Computed values

Compound	Space group	System	Theory	Remark	Result	experimental value
OsCsBr6	R-3m, rhombohedral	-	MACE-MPA-0 (machine-learned potential)	-	minimum optical phonon frequency ω_min at the Γ point (imaginary modes negative) -26.78 cm-1	-
BiNiIrSrSb	P4/nmm, tetragonal	-	LDA	doubtful: it includes the strain energy of another functional's geometry	formation energy from the elements -0.41 eV atom⁻¹	-
Ca5Au2	C2/c	-2.4% uniaxial strain along [010]	r²SCAN	-	mean atomic volume 31.6 Å³ per atom	unstrained Ca5Au2 (C2/c): volume = 31.50 Å³/atom (diffraction)
NiPtF2	R-3m, rhombohedral	+3.6% biaxial strain in the (0001) plane	HSE06	-	magnetic moment 0.57 μ_B/atom	-
Ag2BaGe2	I4/mmm, tetragonal	-	GGA-PBEsol	-	electronic density of states near the Fermi level (within about 0.2 eV) 0.356 states/eV per atom	-
Sn2Cd2STe3	P4/mmm, tetragonal	on the lattice of Pb2Sn2STe3	r²SCAN	-	average distance from each atom to its closest neighbor 3.029 Å; ⟨dNN⟩ (Cd site, 6-fold coordination) 3.176 Å	-
PtO2F	C222_1, orthorhombic	-	GGA-PBEsol	-	calculated energy band gap 0.00 eV	-
Nb6MnMg	Pm-3	on the lattice of Nb6MnAl	GGA-PBEsol	-	compression modulus 189 GPa	-
MgSn5O6	P4mm	-	r²SCAN	-	hole effective mass mh* harmonically averaged over directions 1.325 m0	-
LiNbCoAl	P-43m	-	r²SCAN	-	electronic density of states near the Fermi level (within about 0.4 eV) 0.511 states/eV per atom	-
InRu4Zr5	P4/mmm, tetragonal	+2.4% uniaxial strain along [100], other dimensions held	GGA-PBEsol	doubtful	electronic density of states near the Fermi level (within about 0.2 eV) 0.377 states/eV per atom	-
cadmium disulfate	P-1, triclinic	-	GGA-PBEsol	doubtful	hole effective mass mh* harmonically averaged over directions 3.412 m0	-
NiSiP2	P-4m2, tetragonal	-	r²SCAN	-	lattice constant a 3.472 Å; c-axis length 5.519 Å; calculated density 3.712 g/cm³; average distance from each atom to its closest neighbor 2.205 Å; shortest Ni nearest-neighbour distance 2.191 Å; maximum distance from Ni to its first-shell neighbors 2.191 Å	-
AlPtLa	C2/m, monoclinic	-	r²SCAN	-	calculated density 8.543 g/cm³; average distance from each atom to its closest neighbor 2.649 Å; lattice constant a 11.45 Å; b 4.473 Å; c-axis length 5.551 Å; conventional unit-cell parameter β 99.27 °	-
epsilon1-copper germanide	Pmmn, orthorhombic	+1% biaxial strain in the (001) plane	r²SCAN	-	mean atomic volume 12.5 Å³ per atom	-
NbTaNa2O6	R3, rhombohedral	-	r²SCAN	-	formation energy from the elements -2.82 eV atom⁻¹	-